Benchmark for NaFe(SeO4)2 (C2/m)

### Volume
| source | value | notes |
|---|---|---|
| PBE+U | 14.33 Å³/atom | calculated |
| PBE | 14.4 Å³/atom | calculated |
| r2SCAN+U | 13.36 Å³/atom | calculated |
| r2SCAN | 13.34 Å³/atom | calculated |
| measured | 13.34 Å³/atom | diffraction |